Calculated properties

Formula & Symmetry & Case & Functional & Remark & Result & observed \\
\hline
trigonal AlTi$_3$C$_2$N$_2$ & P3m1 & - & AM05 & - & atomic volume 11.1 Å^3/atom & - \\
cubic TlIrZrMg & F$\bar{4}$3m & - & PET-OMat-S (machine-learned potential) & - & frequency of the lowest Γ-point optical mode (negative values denote imaginary frequencies) 112.9 1/cm; direction-averaged lattice contribution to the thermal conductivity at room temperature 2.579 W/(m·K); orientation-averaged phonon thermal conductivity at room temperature for isotopically pure material 2.590 W/(m·K) & - \\
weberite strontium pyroantimonate & - & -1.6% isotropic strain within the (001) plane & MACE-MPA-0 (machine-learned potential) & - & atomic volume 13.8 Å^3/atom & - \\
rhombohedral NbLu$_2$KO$_6$ & R3 & - & HSE06 hybrid DFT & - & theoretical E$_g$ 5.20 eV & - \\
orthorhombic ordered Mg$_{0.5}$Zn$_{0.5}$O & Cmmm & -0.5% isotropic strain within the (001) plane & revPBE0 & - & theoretical lowest direct bandgap 4.543 eV & Mg0.5Zn0.5O (alloy, P63mc): band gap 4.5 eV (film) \\
NaIn2GaBr4 & P2/m & on the lattice of NaIn2GaI4 & GW (G0W0@r2SCAN) & - & theoretical E$_g$ 3.49 eV & - \\
W5Nb3 & P-4m2 & on the lattice of W5Mo3 & r2SCAN meta-GGA & doubtful & electronic density of states near the Fermi level (within about 0.2 eV) 0.721 states/eV per atom & - \\
monoclinic Sc$_2$Te$_2$Se & Cc & +4.5% shear deformation between [010] and [001] & DFT (PBEsol) & without LO-TO splitting & highest-frequency Γ mode without LO–TO splitting 277 1/cm & - \\
orthorhombic Zn$_3$PdIr$_2$ & Cmmm & - & MS0 & - & electronic density of states near the Fermi level (within about 0.2 eV) 0.460 states/eV per atom & - \\
tetragonal AgNa$_2$PO$_4$ & I$\bar{4}$2m & - & r2SCAN meta-GGA & - & atomic volume 13.6 Å^3/atom & - \\
tetragonal Ni$_2$AuSi & I4/mcm & - & MACE-MPA-0 (machine-learned potential) & - & atomic volume 12.9 Å^3/atom & - \\
hexagonal ZnNb$_4$C$_2$S & P$\bar{6}$m2 & - & DFT (PBEsol) & - & K$_0$ 186 GPa & - \\
rhombohedral Ti$_2$GeC & R3m & - & MACE-MPA-0 (machine-learned potential) & without LO-TO splitting & highest-frequency Γ mode without LO–TO splitting 579 1/cm & - \\
trigonal Ti$_3$TaSb$_2$P$_2$ & P3m1 & - & optB86b-vdW & - & atomic volume 18.0 Å^3/atom & - \\
orthorhombic ordered Hf$_{0.5}$Zr$_{0.5}$Se$_5$ & Amm2 & - & r2SCAN+D3(BJ) & - & atomic volume 26.1 Å^3/atom & - \\
tetragonal indium (In) & I4/mmm & +1.6% axial strain along [110] at fixed cross-section & r2SCAN+SOC & - & electronic density of states near the Fermi level (within about 0.2 eV) 0.405 states/eV per atom; mean Fermi speed 16.23 10⁵ m/s; directionally averaged bare plasma frequency 10.36 eV; bulk resistivity × MFP, directional mean 7.733 10⁻¹⁶ Ω m² & unstrained In (I4/mmm): plasma energy 10.9 eV (unrestricted Drude plus two-Lorentz fit) \\
tetragonal AlGa$_2$Ir$_3$ & P4/mmm & (001) plane strained biaxially by +1.5%, remaining dimensions unchanged & SevenNet-0 (machine-learned potential) & without LO-TO splitting & highest-frequency Γ mode without LO–TO splitting 301 1/cm & - \\
tetragonal PtMgBaGe$_2$ & I$\bar{4}$m2 & - & DFT (PBEsol) & - & electronic density of states near the Fermi level (within about 0.2 eV) 0.407 states/eV per atom; arithmetic mean of the Voigt and Reuss shear moduli 40.37 GPa; Hill Young's modulus E$_H$ 101.8 GPa; elastic modulus C$_{11}$ 123.0 GPa; elastic modulus C$_{12}$ 38.38 GPa; elastic modulus C$_{13}$ 51.84 GPa & - \\
Ta3ZrW2 & P4/mmm & - & r2SCAN meta-GGA & - & D$_{calc}$ 15.40 g/cm3; ⟨d$_{NN}$⟩ 2.806 Å; unit-cell edge length a 3.256 Å; unit-cell edge length c 10.18 Å; average nearest-neighbor distance at the 8-coordinate Zr site 3.022 Å & - \\
TiMo2Ni9 & Fmmm & - & r2SCAN+rVV10 & - & electronic density of states near the Fermi level (within about 0.4 eV) 0.642 states/eV per atom & - \\
monoclinic H$_2$CdO$_2$ & - & +1% isotropic strain within the (001) plane & r2SCAN meta-GGA & - & energy difference ΔE with respect to the unstrained lattice 0.383 meV/atom; average in-plane stress (σ$_{xx}$ + σ$_{yy}$)/2 (tensile > 0) 0.605 GPa & - \\
monoclinic Al$_4$YLa$_3$S$_{12}$ & Pm & - & DFT (PBEsol) & - & direction-averaged hole mass m$_h$ (harmonic mean) 0.541 m_0; arithmetic mean of the Voigt and Reuss shear moduli 38.66 GPa; Hill Young's modulus E$_H$ 100.8 GPa; isotropic Poisson ratio (VRH) 0.304; longitudinal sound speed in the polycrystalline material 5.718 km/s & - \\
cubic AlNaRbCsH$_6$ & F$\bar{4}$3m & - & r2SCAN meta-GGA & - & E$_{form}$ -0.33 eV/atom & - \\
tetragonal GaPtCoTi & I$\bar{4}$m2 & - & DFT-LDA & - & E$_{form}$ -0.72 eV/atom & - \\
tetragonal ordered In$_{0.8}$Al$_{0.2}$Sb & I$\bar{4}$ & - & r2SCAN meta-GGA & - & E$_{form}$ -0.25 eV/atom & - \\
cubic NiCo$_3$ & Pm$\bar{3}$m & - & HSE06 hybrid DFT & - & electronic density of states near the Fermi level (within about 0.2 eV) 0.409 states/eV per atom; spin polarisation of the electronic states near the Fermi level -36.76 %; maximum spin magnetic moment on a single atom 2.079 μ_B & - \\
monoclinic ZnAg$_2$GeS$_4$ & Pc & - & PET-OMAD-S+D3(BJ) (machine-learned potential) & - & arithmetic mean of the Voigt and Reuss shear moduli 17.58 GPa; Hill Young's modulus E$_H$ 48.85 GPa; isotropic Poisson ratio (VRH) 0.389; longitudinal sound speed in the polycrystalline material 4.425 km/s; aggregate shear-wave velocity V$_S$ 1.885 km/s; Debye temperature Θ$_D$ from the average sound velocity 232.9 K & - \\
hexagonal Co$_2$Ru$_3$Ta & P$\bar{6}$m2 & - & DFT (PBEsol) & - & elastic modulus C$_{13}$ 175.9 GPa; elastic modulus C$_{33}$ 495.9 GPa; elastic modulus C$_{44}$ 69.77 GPa; maximum spin magnetic moment on a single atom 1.000 μ_B; isotropic Poisson ratio (VRH) 0.351; longitudinal sound speed in the polycrystalline material 5.577 km/s & - \\
trigonal BiNi$_4$P$_3$Te$_4$ & P3m1 & - & rVV10 & - & theoretical E$_g$ 0.00 eV & - \\
tetragonal AlFe$_2$ & I4/mcm & - & HSE06 hybrid DFT & - & electronic density of states near the Fermi level (within about 0.2 eV) 0.256 states/eV per atom; spin polarisation of the electronic states near the Fermi level -25.14 %; maximum spin magnetic moment on a single atom 3.008 μ_B & - \\
tetragonal CuNiTe & P4/nmm & - & PBEsol+DMFT & - & theoretical E$_g$ 0.00 eV & - \\
monoclinic Pb$_3$Si$_5$ & Cm & - & DFT (PBEsol) & - & arithmetic mean of the Voigt and Reuss shear moduli 29.63 GPa; Hill Young's modulus E$_H$ 75.21 GPa; frequency of the highest optical mode at Γ in the computed cell 466.9 1/cm; isotropic Poisson ratio (VRH) 0.269; longitudinal sound speed in the polycrystalline material 3.974 km/s; aggregate shear-wave velocity V$_S$ 2.233 km/s & - \\